damiaoite (PtIn2) | DFT (LDA) (remark: without LO-TO splitting) | highest-frequency Γ mode without LO–TO splitting 145 cm⁻¹
NbSi (Cmmm) | MACE-MPA-0 (machine-learned potential) (remark: without LO-TO splitting) | highest-frequency Γ mode without LO–TO splitting 331 cm⁻¹
Ge3Si (P-4m2), sheared by +4.5% between the [100] and [001] axes | PET-OMat-S (machine-learned potential) (remark: without LO-TO splitting) | highest-frequency Γ mode without LO–TO splitting 388 cm⁻¹
NiO, 2D sheet | rigid-ion Morse (force field) (remark: without LO-TO splitting) | highest-frequency Γ mode without LO–TO splitting 506 cm⁻¹
SnGe2O6 (C2/c), +1% biaxial strain in the (001) plane, other dimensions held | rigid-ion Morse (force field) (remark: without LO-TO splitting) | highest-frequency Γ mode without LO–TO splitting 1014 cm⁻¹
MnFe4Pt2Ni3 (P4mm) | PET-OMat-S (machine-learned potential) (remark: without LO-TO splitting) | highest-frequency Γ mode without LO–TO splitting 266 cm⁻¹
SnSiGe (Cm) | SevenNet-l3i5 (machine-learned potential) (remark: without LO-TO splitting) | highest-frequency Γ mode without LO–TO splitting 351 cm⁻¹
Ge3Si3N8 (R3) | PET-OMat-S (machine-learned potential) (remark: without LO-TO splitting) | highest-frequency Γ mode without LO–TO splitting 880 cm⁻¹
InBN2 (P3m1) | SevenNet-0 (machine-learned potential) (remark: without LO-TO splitting) | highest-frequency Γ mode without LO–TO splitting 1066 cm⁻¹
NiCuAl2 (P4/mmm) | MACE-MPA-0 (machine-learned potential) (remark: without LO-TO splitting) | highest-frequency Γ mode without LO–TO splitting 328 cm⁻¹
rhombohedral Sb (R-3m), sheared by +6.75% between the [0001] and [1-100] axes | DFT-PBEsol (remark: without LO-TO splitting) | highest-frequency Γ mode without LO–TO splitting 132 cm⁻¹ [experiment: unstrained Sb (R-3m): highest zone-centre phonon = 150.8 cm⁻¹ (single crystal, 290 K, femtosecond pump-probe reflectivity)]
CaCd2Sb2 (P-3m1) | PBE+D3 (remark: without LO-TO splitting) | highest-frequency Γ mode without LO–TO splitting 171 cm⁻¹